Calculated properties

According to r2SCAN with the gap of HSE06, with independent particles, AgHgTeF in Pmma has a highest principal refractive index n_max (1550 nm) of 2.99.

At the r2SCAN level, tetragonal Sr2Ag2NiO2Se2 in I4/mmm shows a max. atomic moment of 1.52 μ_B, a magnetization of 0.00 T and a lowest energy among non-FM spin configurations, referenced to FM of -101 meV per magnetic atom.

At the r2SCAN level, ZnInAsS in R3m shows a magnetization M of 0.00 Bohr magnetons per atom.

According to r2SCAN, rhombohedral Ho3CrO6(10-11) in R-3 has a surface energy of 1.62 J/m2.

At the isotropic Eliashberg theory in r2SCAN level, Tm3N2S in P-3m1 shows a superconducting critical temperature Tc (isotropic Migdal–Eliashberg, r2SCAN) of 0.0 K.

At the r2SCAN level, rhombohedral Sc2Co2Ni15 in R-3m shows a calculated bandgap energy of 0.00 eV.

According to r2SCAN+rVV10, CaMgZnAs2 in P3m1 (temperature: 300) has a lattice thermal conductivity along the c axis at 300 K (BTE, r2SCAN) of 3.74 W/m·K.

According to PBEsol, with the gap widened to HSE06's, Ag2GaAlTe4 in I-4 has an electronic dielectric constant with a scissor shift to the HSE06 band gap of 8.3 and a static dielectric constant ε0 with a scissor correction to the HSE06 gap of 10.5.

At the DD-r2SCANH with spin-orbit coupling level, elpasolite Cs2KInF6 in Fm-3m shows an excess of the smallest direct bandgap over the fundamental bandgap at the DD-r2SCANH level of 0.24 eV.

At the Boltzmann equation in r2SCAN level, monoclinic YAlSe3 in P21/c (temperature: 300) shows a lattice thermal conductivity (κxx + κyy + κzz)/3 at 300 K in r2SCAN of 0.90 W/m·K, a minimum principal component of κph(300 K) from the BTE at the r²SCAN level of 0.82 W/m·K, a max-to-min anisotropy ratio of the phonon thermal conductivity at 300 K from r²SCAN BTE calculations of 1.16, an average relative linewidth ⟨Γ/ω⟩ at 300 K from the r2SCAN phonon Boltzmann equation of 2.20 % and a fraction of the phonon thermal conductivity carried by interband tunneling at 300 K (r2SCAN BTE) of 29.00 %.

At the the Boltzmann equation for a metal (r2SCAN, scaled by Ziman's formula, with PBEsol's spin-orbit correction) level, Hf3Pd4Ge4 in Immm shows a phonon-limited resistivity at 77 K from the Ziman formula (r2SCAN, including any spin-orbit correction) of 12.86 μΩ-cm.

At the r2SCAN level, orthorhombic Ti3Sn7O20 in Amm2 shows a magnetization M of 0.00 Bohr magnetons per atom.

At the r2SCAN level, Cu5Zn2Si in I4/mmm shows a modulus of elasticity in shear of 42 GPa and an E-modulus of 116 GPa.

According to r2SCAN+U, monoclinic V2F7 in C2/c has a crystal density of 3.03 g/cm3 and an energy relative to competing phases of 7 meV per atom.

At the r2SCAN level, tetragonal CuZn2AlS4 in I-4 shows a ΔHf of -0.97 eV per atom.

According to Boltzmann equation in r2SCAN+U, orthorhombic La3VO6 in Cmc21 (remark: without scattering by spins) has a r2SCAN+U Boltzmann-transport phonon thermal conductivity anisotropy factor (highest/lowest direction) at T = 300 K of 1.58, a κ_lat along the lowest-conductivity axis (T = 300 K, BTE, r²SCAN+U) of 2.13 W/m·K and a mean phonon thermal conductivity κph at 300 K calculated using r2SCAN with a Hubbard U correction of 2.68 W/m·K.

As measured, Cs2Ag2TiS4 (P42/mcm) has a volume of 27.35 Å³/atom (153 K, diffraction). At the r2SCAN+rVV10 level, tetragonal Cs2Ag2TiS4 in P42/mcm shows a volume of 27.2 Å³ per atom.

According to r2SCAN, CdBe4Te5 in I-4m2 has an ε_elec from r2SCAN of 7.10.

At the HSE06 level, Rb3NbO4 in Pnma shows a volume of 22.3 Å³ per atom.

According to r2SCAN+U, with HSE06's ε∞, monoclinic Li4CuNi3(PO4)4 in Pm has a static dielectric constant of 7.9.

According to derived from Eliashberg theory (on r2SCAN's linear response, with PBEsol's spin-orbit correction), orthorhombic Ba3Pd6Tl5 in Immm has a depairing current density Jd of the defect-free crystal of 2.11 MA/cm².

At the r2SCAN level, rhombohedral AuScO2(01-12) in R-3m shows an ionization energy of 5.07 eV.

At the r2SCAN level, ScHf6N8 in Fm-3m shows a modulus of elasticity in shear of 186 GPa and an E-modulus of 449 GPa.

According to r2SCAN, trigonal LuFe2ScO6 in P3 has a bulk modulus B of 182 GPa.

In experiments on Si2ON2 (Cmc21), the static permittivity is 6.1 (ceramic, sintered with lithium oxide additive). At the r2SCAN level, orthorhombic Si2ON2 in Cmc21 shows a static dielectric constant of 5.9.

According to r2SCAN, tetragonal Y2RuCd in P4/mmm has a phonon-limited electrical resistivity at 300 K in the lowest-resistivity direction of 15.17 μΩ-cm.

According to r2SCAN, Sc4GeSe3 in I4/mmm has a ΔHf of -1.66 eV per atom.

At the r2SCAN level, trigonal Ti3NbIn2N2 in P3m1 (remark: the magnetic order is undecided) shows a max. atomic moment of 0.06 μ_B, a magnetization of 0.01 T, a modulus of the electron spin polarization P(EF) of 1 % and a lowest energy among non-FM spin configurations, referenced to FM of 1 meV per magnetic atom.

In the lab, YAs (Fm-3m) shows a volume of 24.21 Å³/atom (diffraction). According to r2SCAN, rock-salt YAs in Fm-3m has a volume of 24.7 Å³ per atom.

At the Meep, on r2SCAN with the gap of HSE06 level, Cs3MnH5 in I4/mcm shows a wire-grid polarizer extinction ratio at 365 nm of 0.0 dB and a wire-grid transmission for the passed polarisation at 365 nm of 96 %.

At the r2SCAN level, AgAl3Sb2Te2 in P-4m2 shows a ΔHf of -0.34 eV per atom.

At the AMSET without the carriers' screening of phonons (r2SCAN's bands fitted to HSE06's, with spin-orbit coupling) level, orthorhombic In4Se3 in Pnnm shows a POP share of the total hole scattering rate at 600 K (pure crystal) of 94 %, a ratio of the maximum p-type power factor along the best axis to the worst-axis power factor at the same carrier concentration (AMSET, 600 K) of 3.1, an AMSET best-axis power factor S²σ at optimal hole doping at 600 K of 6.4 μW/(cm K²), a σ (p = 10¹⁹ cm⁻³, 600 K, AMSET) of 56 S/cm and an AMSET carrier mobility at a p-type doping level of 10¹⁹ cm⁻³ and T = 600 K of 35 cm²/(V s).